LDA predicts that CGe2Si2Sn (#156) (+1% biaxial strain in the (0001) plane) has an average volume per atom of 19.0 Å^3/atom. PET-OMat-S (machine-learned potential) predicts that N6NbTa5 (#44) has an average volume per atom of 11.6 Å^3/atom. AM05 gives Ge3Ir2Ni2Si (#6) (at 4 GPa) an average volume per atom of 13.6 Å^3/atom. GGA-PBE predicts that wurtzite cadmium telluride (+3% biaxial strain in the (0001) plane) has an average volume per atom of 37.7 Å^3/atom. Experimentally, unstrained CdTe (F-43m) has a volume of 34.01 Å³/atom (diffraction). r²SCAN predicts that GaO6Sc3 (#146) (+0.5% biaxial strain in the (0001) plane) has an average volume per atom of 11.3 Å^3/atom. PET-OMat-S (machine-learned potential) predicts that ordered Hg0.5Zn0.5Te (#115) (-3% biaxial strain in the (110) plane) has an average volume per atom of 32.2 Å^3/atom. WC predicts that SiSn (I-4m2) has an average volume per atom of 21.7 Å^3/atom. LDA predicts that AsBrNaY (#160) (-1% biaxial strain in the (0001) plane) has an average volume per atom of 25.0 Å^3/atom. Stillinger-Weber (force field) gives zinc-blende CdS (F-43m) (+3% biaxial strain in the (001) plane) an average volume per atom of 25.8 Å^3/atom. In the lab, unstrained CdS (F-43m) shows a volume of 24.81 Å³/atom (diffraction). optB88-vdW predicts that Hf2NbSe8Ti (#35) has an average volume per atom of 25.0 Å^3/atom. LDA gives MoS6W2 (#156) (-3% biaxial strain in the (0001) plane) an average volume per atom of 16.3 Å^3/atom. GGA-PBEsol predicts that AlLaS3 (#119) has an average volume per atom of 25.4 Å^3/atom. PET-OMAD-S+D3(BJ) (machine-learned potential) gives Mo3S6Se2W (#8) (+3% biaxial strain in the (100) plane) an average volume per atom of 17.7 Å^3/atom. PBE+U gives BaO8P2V (#15) an average volume per atom of 14.2 Å^3/atom. SevenNet-l3i5 (machine-learned potential) gives monoclinic HfO2 (P21/c) an average volume per atom of 11.7 Å^3/atom. As measured, it has a volume of 11.53 Å³/atom (diffraction). PET-MAD-S 1.6+D3(BJ) (machine-learned potential) predicts that HfSe8Sn2Zr (#5) has an average volume per atom of 31.2 Å^3/atom. PET-MAD-S 1.6 (machine-learned potential) predicts that HfWMo2N4 (P2/m) (at 6 GPa) has an average volume per atom of 10.2 Å^3/atom. GGA-PBE predicts that Cr3Si-type Mo3Pt has an average volume per atom of 15.7 Å^3/atom. As measured, it has a volume of 15.50 Å³/atom (diffraction). GGA-PBE gives Nb2P5 (#62) (+0.5% biaxial strain in the (001) plane) an average volume per atom of 16.1 Å^3/atom. MACE-MPA-0 (machine-learned potential) gives BiO2 (P42/mnm) (started as rutile) an average volume per atom of 15.9 Å^3/atom. As measured, BiO2 (P21/m) has a volume of 23.80 Å³/atom (298 K, diffraction). RPBE predicts that L10 NiPt (#123) (spins alternating (001) planes) (remark: doubtful: the cell isn't fully relaxed) has an average volume per atom of 13.6 Å^3/atom. revPBE predicts that CdPdAl2 (Fm-3m) has an average volume per atom of 17.3 Å^3/atom. GGA-PBE gives B8 beryllium telluride an average volume per atom of 19.7 Å^3/atom. MACE-MPA-0+D3(BJ) (machine-learned potential) predicts that Cd2SnZnO4 (Pm) (-1.2% biaxial strain in the (001) plane) has an average volume per atom of 14.9 Å^3/atom.